Simulation summary

r2SCAN predicts that LiAg7Al8S16 [I-4] has a mean atomic volume of 21 Å³ per atom.
r²SCAN+rVV10 predicts that KCuTe [P21/m] (no spin) has a mean atomic volume of 26 Å³ per atom. In experiments on KCuTe (P63/mmc), the volume is 28.57 Å³/atom (diffraction).
r²SCAN+rVV10 gives CrTa2S6 [C2/m] a mean atomic volume of 20 Å³ per atom.
r²SCAN+rVV10 gives CuMgGaTe₃ [Cm] a mean atomic volume of 29 Å³ per atom.
r2SCAN predicts that high-temperature BaSiO₃ has a mean atomic volume of 16 Å³ per atom.
r²SCAN+rVV10 predicts that BaZrTeO₆ [P312] has a mean atomic volume of 16 Å³ per atom.
r²SCANh predicts that SrBe₈Cd₇Sn₁₆P₃₂ [P4̄] has a mean atomic volume of 23 Å³ per atom.
HSE06 predicts that In₁₀Ge₂O₁₉ [Cmc2₁] has a mean atomic volume of 15 Å³ per atom.
r²SCAN+rVV10 gives K₂CuSb [Cmcm] a mean atomic volume of 32 Å³ per atom.
r²SCAN+rVV10 gives AgBiP₂Se₆ [R3̄] a mean atomic volume of 26 Å³ per atom. Experimentally, AgBiP2Se6 (R-3) has a volume of 25.30 Å³/atom (293 K, diffraction).
r2SCAN predicts that MgZn₂O₃ [Cmc2₁] has a mean atomic volume of 12 Å³ per atom.
r2SCAN predicts that Sr3IrZn3 [Imm2] has a mean atomic volume of 28 Å³ per atom.
r²SCAN+rVV10 gives ecandrewsite (ZnTiO₃) a mean atomic volume of 10 Å³ per atom.
r²SCAN0 predicts that Sc8SbSi7O28 [Cm] has a mean atomic volume of 12 Å³ per atom.
r2SCAN predicts that MnAu₈ [I4/mmm] has a mean atomic volume of 17 Å³ per atom.
r2SCAN gives Bi₁₅Mg₃₂TaO₇₂ [P3] a mean atomic volume of 11 Å³ per atom.